Computed values

compound & symmetry & system & theory & remark & result & measured \\
\hline
AgAl & P-6m2 & +2% isotropic strain within the (0001) plane & EAM (force field) & doubtful: it relaxed to a cell whose proportions differ from the given one's by over 8% & volume per atom 17.3 Å^3/atom & unstrained AgAl (R-3m): volume = 17.18 Å³/atom (diffraction) \\
BiF3 & Pm-3m & - & r²SCAN & - & m_e* 0.46 m0 & - \\
CuCo2Ni & P-6m2 & - & r²SCAN & - & calculated energy band gap 0.00 eV & - \\
Pb₄S₂SeTe & Pm & - & DFT-LDA & doubtful: it includes the strain energy of another functional's geometry & E_form -0.46 eV/atom & - \\
Mg3Cd4HgSe8 & Pm & +2% biaxial strain in the (010) plane, other dimensions held & DFT-LDA & - & avg. NN distance r_NN 2.601 Å; shortest Se–X distance (X in the first shell) 2.580 Å; longest Se bond length in the first coordination shell 2.658 Å & - \\
Al₂Ru & P-3m1 & - & GGA-PBE & - & volume per atom 15.0 Å^3/atom & - \\
Ge₂Te₅Y₂ & P-3m1 & - & GGA-PBEsol & - & volume per atom 29.9 Å^3/atom & - \\
AlNiTi & Amm2 & +1% strain applied along the [010] axis & MEAM (force field) & - & volume per atom 14.1 Å^3/atom & - \\
HfCoNi2Si4 & Pm & - & WC & - & density of states within about 0.2 eV of the Fermi energy 0.454 states/eV per atom & - \\
MoSeTe & P-6m2 & - & DFT-LDA & - & volume per atom 21.4 Å^3/atom & - \\
silicon dioxide & P1 & +2% isotropic strain within the (001) plane & GGA-PBEsol & doubtful & reciprocal of the direction-averaged inverse hole effective mass 4.913 m0 & - \\
PZT 50/50 & P4mm & - & GW (G₀W₀@PBE) & - & calculated energy band gap 2.92 eV & - \\
Al₄RhRu₃ & P4/mmm & P4/mmm chemical order, 33% hetero-pairs & vdW-DF-cx & doubtful & density of states within about 0.4 eV of the Fermi energy 0.603 states/eV per atom & - \\
ordered Na₀.₆Li₀.₄Cl & C2/m & - & AM05 & - & m_e* 0.41 m0 & - \\
Ag₃In₈Ni & C2 & - & GGA-PBEsol & - & a 8.724 Å; b-axis lattice constant 6.743 Å; unit cell dimension c 8.671 Å; density 8.669 g cm⁻³; avg. NN distance r_NN 2.781 Å; β (conventional cell) 102.3 ° & - \\
Ga5AlN6 & R3 & -1% uniaxial strain along [0001] & PBEsol+D3(BJ) & - & reciprocal of the direction-averaged inverse hole effective mass 0.524 m0 & - \\
AgNb₂Ni₃ & R-3m & - & PET-OMat-S (machine-learned potential) & without LO-TO splitting & highest Γ-point phonon frequency 360 cm^-1 & - \\
HfZr3Ti2N6 & P-3m1 & +1% uniaxial strain along [11-20] & GGA-PBEsol & - & average transverse strain -0.259 % & - \\
As₂CCa₂Sc₂ & P-6m2 & +3.6% uniaxial deformation along [0001], cell otherwise fixed & GGA-PBEsol & - & total energy per atom referenced to zero strain 9.823 meV/atom; tension-positive uniaxial stress 3.963 GPa & - \\
C₃NbTaW & P-6 & - & RPBE & doubtful & density of states within about 0.4 eV of the Fermi energy 0.460 states/eV per atom & - \\
CoNi₂W & F-43m & at the lattice parameters of FeCoNi₂ & GGA-PBEsol & - & density of states within about 0.2 eV of the Fermi energy 1.025 states/eV per atom; average electron speed at the Fermi level 2.147 10⁵ m/s; max. atomic spin moment m_s 0.000 μ_B & - \\
CdLu₄Ni & F-43m & - & GGA-PBE & - & magnetic moment per atom 0.00 Bohr magnetons per atom & - \\
LaRu2P2 & I4/mmm & -1.2% biaxial strain in the (110) plane & r²SCAN & - & volume per atom 17.4 Å^3/atom & - \\
BaO₉Sr₂Ti₃ & P4/mmm & +1.6% isotropic strain within the (001) plane & r²SCAN & - & volume per atom 12.5 Å^3/atom & - \\
C₇Ta₅W₂ & R-3m & +0.75% isotropic strain within the (0001) plane & r²SCAN & - & density of states within about 0.4 eV of the Fermi energy 0.347 states/eV per atom; total energy per atom referenced to zero strain 2.417 meV/atom; average in-plane stress (σ_xx + σ_yy)/2 (tensile > 0) 4.645 GPa & - \\
AlGaO₃ & Cm & -2.4% isotropic strain within the (100) plane & LAK & doubtful & reciprocal of the direction-averaged inverse hole effective mass 3.594 m0 & - \\
MoSe₃TeW & - & freestanding sheet, ΔL/L_0 = +1.5% along the in-plane direction orthogonal to a shortest lattice vector, other dimensions clamped & r²SCAN & - & reciprocal of the direction-averaged inverse hole effective mass 0.530 m0 & - \\
CuF₈Na₄Pd & P-1 & +0.8% isotropic strain within the (100) plane & r²SCAN & - & a 3.263 Å; b-axis lattice constant 5.794 Å; unit cell dimension c 9.368 Å; density 3.893 g cm⁻³; avg. NN distance r_NN 2.033 Å; shortest Na–X distance (X in the first shell) 2.240 Å & - \\
Al₂GaIn₃N₆ & P3m1 & - & PET-OMAD-S (machine-learned potential) & - & lowest zone-centre optic mode frequency (negative when imaginary) 50.89 cm^-1 & - \\
Mo₃ReS₅Se₃ & P3m1 & -0.8% isotropic strain within the (0001) plane & PBE+D3(BJ) & - & ε_zz (z normal to the (0001) plane) 0.291 % & - \\
face-centered cubic nickel & - & - & DFT-LDA & - & density of states within about 0.2 eV of the Fermi energy 1.632 states/eV per atom; average electron speed at the Fermi level 2.906 10⁵ m/s; degree of spin polarisation around E_F -77.90 %; Voigt–Reuss–Hill shear modulus 115.7 GPa; E_VRH 301.6 GPa; c11 351.3 GPa & shear modulus = 78 GPa (approximate), Young's modulus = 205 GPa (bulk), C11 = 244 GPa (fcc, single crystal) \\
wurtzite cadmium telluride & - & - & GGA-PBEsol & - & Voigt–Reuss–Hill shear modulus 14.12 GPa; E_VRH 38.08 GPa; c11 61.88 GPa; c12 34.69 GPa; c13 28.17 GPa & CdTe (F-43m): shear modulus = 13.9 GPa (polycrystal); CdTe (cubic, F-43m): Young's modulus = 36.52 GPa \\